First-principles data

Q: What does DFT (r2SCAN) give for tetragonal FeAlGe (#129)?
A: The a is 3.939 angstrom, the c-axis lattice parameter is 5.449 angstrom, the calculated density is 6.107 g cm⁻³, the mean distance to the closest neighbouring atom is 2.438 angstrom and the average distance from Al to its 10 nearest neighbors is 2.646 angstrom.

Task: estimate the DFT (r2SCAN) result for In3Al3P5Bi (Cm).
Answer: a 15.25 angstrom, b lattice parameter 4.106 angstrom, c-axis lattice parameter 9.835 angstrom, calculated density 4.415 g cm⁻³, mean distance to the closest neighbouring atom 2.450 angstrom and conventional unit cell angle β 105.5 °

Task: estimate the DFT (r2SCAN) result for cubic BeHg$_3$Te$_4$ (#215).
Answer: a 6.335 angstrom, calculated density 7.321 g cm⁻³, mean distance to the closest neighbouring atom 2.620 angstrom and average distance from Te to the nearest atom 2.490 angstrom

Task: estimate the DFT (r2SCAN) result for RuB2 (Pmmn) (+0.5% biaxial strain in the (010) plane).
Answer: a 2.882 angstrom, b lattice parameter 4.629 angstrom, c-axis lattice parameter 4.059 angstrom, calculated density 7.526 g cm⁻³, mean distance to the closest neighbouring atom 1.933 angstrom and shortest center-to-vertex distance in the Ru coordination polyhedron 2.162 angstrom
When RuB2 (Pmmn) is measured, a = 2.867 Å (Quoted from Roof and Kempter, on the paper's own axes). When unstrained RuB2 (Pmmn) is measured, the density is 7.567 g/cm³ (X-ray).

Task: estimate the DFT (r2SCAN) result for AcAg2BS4 (I222) (-3.6% uniaxial strain along [100]).
Answer: a 6.347 angstrom, b lattice parameter 6.659 angstrom, c-axis lattice parameter 7.562 angstrom, calculated density 6.046 g cm⁻³, mean distance to the closest neighbouring atom 2.234 angstrom and shortest center-to-vertex distance in the Ag coordination polyhedron 2.535 angstrom

Q: What does DFT (r2SCAN) give for rhombohedral Ag$_3$TaSSe$_3$ (#160) (under biaxial strain of -0.75% in the (0001) plane)?
A: The a is 8.574 angstrom, the c-axis lattice parameter is 11.09 angstrom, the calculated density is 5.458 g cm⁻³, the mean distance to the closest neighbouring atom is 2.453 angstrom, the shortest center-to-vertex distance in the Ta coordination polyhedron is 2.314 angstrom and the longest center-to-vertex distance in the Ta coordination polyhedron is 2.472 angstrom.

Q: What does DFT (r2SCAN) give for orthorhombic Zr$_3$NbCN$_3$ (#38)?
A: The a is 3.232 angstrom, the b lattice parameter is 6.468 angstrom, the c-axis lattice parameter is 9.145 angstrom, the calculated density is 7.305 g cm⁻³ and the mean distance to the closest neighbouring atom is 2.249 angstrom.

Q: What does DFT (r2SCAN) give for rhombohedral SrPtAuIn (#160)?
A: The a is 4.674 angstrom, the c-axis lattice parameter is 15.62 angstrom, the calculated density is 10.02 g cm⁻³ and the mean distance to the closest neighbouring atom is 2.844 angstrom.